DFT results

Experiment gives WS2 (R3m) an ionisation energy of 5.74 eV (film, 1 layer). When a sheet of 2H-WS2 (space group P63/mmc) (4 layers) is calculated with DFT (LDA), the ionization potential is 5.37 eV. When neutral antisite copper on the indium sublattice (14-fold site) in TiCu5In2 (space group P4/mmm) (cell size N_atoms = 32) is calculated with DFT-PBEsol, the density of states within about 0.4 eV of the Fermi level is 0.440 states/eV per atom.